- ZrSi5C6 in P3m1: SevenNet-0 (machine-learned potential) (remark: doubtful: the cell is unstable against strain in DFT) K_0 203 GPa
- InSbTe3, two-dimensional (2D) nanosheet, under an in-plane biaxial strain of +0.8%: revPBE calculated lowest direct band-gap energy E_dir 1.063 eV
- PbSnO3 in Amm2: LAK calculated lowest direct band-gap energy E_dir 3.158 eV [expt.: PbSnO3 (Fd-3m): band gap = 2.8 eV (powder, UV-vis diffuse reflectance)]
- Co3Ni2Si10 in C2/m, monoclinic, +1% uniaxial deformation along [010]: GFN1-xTB (tight binding) ΔE vs. the undeformed cell 0.539 meV atom⁻¹, uniaxial normal stress (compression negative) 1.048 GPa
- tungsten disulphide (WS2) in P6_3/mmc, hexagonal, (0001) biaxial strain, ε = +0.5%: PBE+D3(BJ) (remark: without LO-TO splitting) highest-frequency Γ mode without LO–TO splitting 436 cm⁻¹ [expt.: WS2 (P63/mmc): highest zone-centre phonon = 438 cm⁻¹ (at 300 K, by infrared reflectance, on a pressed pellet)]
- CoNiSi2 in Pmn2_1, orthorhombic: DFT (PBEsol) density of states N(E) averaged over approximately E_F ± 0.2 eV 0.314 states/eV per atom
- Ni3Al4 in R-3m, rhombohedral: LAK volume per atom 13.2 Å3/atom
- YCuOS in P-6m2, hexagonal: DFT (PBEsol) theoretical density 4.040 g/cm³, average nearest-neighbor distance 2.137 Å, a-axis length 4.718 Å, c 4.275 Å, ⟨d_NN⟩ (Cu site, 2-fold coordination) 2.137 Å
- KLaSn2O6 in P4/mmm, tetragonal, (100) biaxial strain, ε = +0.8%: DFT (PBEsol) volume per atom 13.5 Å3/atom
- AlBP2 in P3m1, trigonal, lattice fixed to that of GaBP2: MS2 calculated lowest direct band-gap energy E_dir 1.850 eV
- La2Ru3Pt3B4 in P6/mmm, hexagonal, (10-10) biaxial strain, ε = -3%: DFT (PBE) density of states N(E) averaged over approximately E_F ± 0.4 eV 0.414 states/eV per atom
- C15 ScAl2 in Fd-3m, cubic, (001) biaxial strain, ε = +4.5%: DFT (PBEsol) (remark: without LO-TO splitting) highest-frequency Γ mode without LO–TO splitting 425 cm⁻¹
- ordered Cd0.75Zn0.25Se0.75Te0.25 in P3m1, trigonal: Stillinger-Weber (force field) K_0 54 GPa
- ordered Ge0.25Si0.75 in P3m1, trigonal, (0001) biaxial strain, ε = -1.2%: DFT (PBEsol) a-axis length 3.816 Å, c 6.404 Å, theoretical density 3.226 g/cm³, average nearest-neighbor distance 2.351 Å, minimum first-shell coordination distance d_min of Si 2.341 Å, maximum distance from Si to its first-shell neighbors 2.404 Å
- TaFe6Si6 in Cmmm, orthorhombic: DFT (PBE) (remark: doubtful) theoretical density 7.173 g/cm³, average nearest-neighbor distance 2.418 Å, a-axis length 4.861 Å, cell length b 8.426 Å, c 7.738 Å, ⟨d_NN⟩ (Ta site, 20-fold coordination) 2.971 Å
- Fe2Co3Ni3 in P-4m2, tetragonal, (001) biaxial strain, ε = +2.25%: r2SCAN meta-GGA density of states N(E) averaged over approximately E_F ± 0.2 eV 0.613 states/eV per atom, spin polarization P close to the Fermi level -59.74 %, highest spin moment of any atom 2.994 Bohr magnetons